Computed values

| Crystal | Space group | Case | observed | Method | Remark | Result |
|---|---|---|---|---|---|---|
| cubic antiperovskite Na3OI | - | - | - | G0W0 with spin-orbit coupling | - | calculated energy gap 4.26 eV |
| Sc2NiGe6 | C2/m | - | - | r²SCAN | - | volume 17.4 A^3/atom |
| CdZnTe2 | R3m | interstitial H | - | the study of a defect (r²SCAN+rVV10, against HSE06's band edges) | - | defect formation energy at mid-gap under the most favorable growth conditions 2.11 eV |
| FeAl2Si | P63/mmc | neutral Fe monovacancy (V_{Fe}) | - | r²SCAN | - | vacancy-induced Δμ_tot 0.00 μB |
| SnSi9(101) surface | I-4 | - | - | r²SCAN | may be polar | surface energy γ 1.45 J m-2 |
| RbY3F10 | Fm-3m | - | - | HSE06 | - | calculated minimum direct band gap 9.30 eV |
| MoSeBr | F-43m | - | - | r²SCAN+rVV10 | - | calculated energy gap 1.03 eV |
| In2V2O7(331) surface | Fd-3m | - | - | r²SCAN | - | surface energy γ 0.87 J m-2 |
| LiSr2BiSe | P63/mmc | - | - | r²SCAN | - | modulus of rigidity 28 GPa; elastic modulus (E) 66 GPa |
| GdCuO3 | R-3c | - | - | HSE06 | - | calculated minimum direct band gap 2.38 eV; D_calc 8.24 g/cm^3; energy relative to the most stable decomposition products 126 meV atom⁻¹ |
| red copper oxide | C2/m | - | - | r²SCAN+U+rVV10 | - | magnetization M 0.00 μB per atom |
| SnSi2O6(001) surface | C2 | - | - | r²SCAN | - | surface energy γ 0.70 J m-2 |
| AgS3 | C2 | - | - | r²SCAN+rVV10 | - | modulus of rigidity 10 GPa; elastic modulus (E) 28 GPa |
| YAgHfSe4 | P4122 | (001) surface | - | r²SCAN | - | surface energy γ 0.50 J m-2 |
| Ba5Hg3O(001) surface | P4/nmm | - | - | r²SCAN | - | ΔE_ads of undissociated NH3 at the r²SCAN level -0.56 eV |
| CaTiV2O7 | Pnma | ion: Cu, by: interstitial, directions: 1 | - | a learned potential (on structures that it relaxed and DFT didn't) | - | Em (Cu_i, lowest-barrier path, MLIP) 0.68 eV |
| BaLa2SnOSe | P4/nmm | - | - | r²SCAN+rVV10 | - | D_calc 5.86 g/cm^3; energy relative to the most stable decomposition products 3 meV atom⁻¹; cohesive energy per atom 5.49 eV atom⁻¹; electronic density of states at the Fermi level N(EF) 0.16 per eV per atom |
| hexagonal elpasolite Cs2NaCrF6 | - | - | - | r²SCAN+U | - | modulus of rigidity 20 GPa; elastic modulus (E) 52 GPa |
| TiVTe4 | P2/m | - | - | r²SCAN+D4 | - | calculated energy gap 0.00 eV |
| ScRh5Al7(031) surface | Imm2 | - | - | PBEsol | - | surface energy γ 1.83 J m-2 |
| NbMo2O3(110) surface | P4/mmm | - | - | PBEsol | - | surface energy γ 2.41 J m-2 |
| GaSnF7(001) surface | P21 | - | - | band alignment in G0W0 (on r²SCAN's bands) | - | ionization energy (G0W0) 14.73 eV; one-shot GW electron affinity at the most stable facet 7.18 eV |
| cadmium monosulfide | P63/mmc | - | CdS (F-43m): volume = 24.81 Å³/atom (diffraction) | r²SCAN | - | volume 24.2 A^3/atom |
| Sr2La3Ge3 | P63/mcm | face: (0 0 1) | - | a learned potential, on slabs that it relaxed and DFT didn't | - | weighted surface energy ⟨γ⟩ from the Wulff construction (slabs optimised with an ML potential, not with DFT) 0.85 J m-2; relative area of the predominant {hkl} family on the equilibrium crystal shape (ECS), from MLIP-optimized slabs without DFT reoptimization 41 %; flatness of the equilibrium crystal shape from slabs relaxed with a machine-learning potential rather than DFT 1.38; elongation of the Wulff polyhedron based on surface slabs relaxed by a machine-learned force field instead of DFT 1; sphericity of the equilibrium crystal shape from slabs relaxed with a machine-learning potential rather than DFT 0.95; relative area of the {001} form in the equilibrium morphology (slabs optimised with a machine-learning force field, not by DFT) 3 % |
| LiBiO2(OH)2 | C2/m | - | - | the RPA on parting layers (on PBEsol's orbitals, with r²SCAN+rVV10's spacing and relaxation) | - | RPA exfoliation energy 37.7 meV Å⁻² |
| GeSi3(10-11) surface | R-3m | - | - | r²SCAN+rVV10 | - | surface energy γ 1.59 J m-2 |
| Ni17Ga6O26 | P1 | - | - | r²SCAN+U | - | D_calc 6.49 g/cm^3; energy relative to the most stable decomposition products 49 meV atom⁻¹ |
| GeWO4(100) surface | C2/m | against: TiO2 | - | r²SCAN+rVV10 | - | ionization potential (semilocal DFT) 4.19 eV; electron affinity χ from a semilocal functional 3.97 eV |
| LiSn4S8 | F-43m | - | - | r²SCAN | - | bulk modulus 47 GPa |
| AuIn3O6 | P-1 | - | - | HSE06 | - | calculated minimum direct band gap 2.94 eV |
| Sr2C3 | C2/m | (010) surface | - | the study of adsorption in HSE06 (starting from r²SCAN's structures) | - | O adsorption energy (HSE06) -0.21 eV; S adsorption energy (HSE06) -1.50 eV; HSE06 adsorption energy difference ΔE_O* − ΔE_S* 1.29 eV |
| Rb2CaZn2Si2H10 | P-1 | - | - | DD-RSH-CAM with spin-orbit coupling | - | calculated bandgap difference (lowest direct − fundamental, DD-RSH-CAM) 0.09 eV |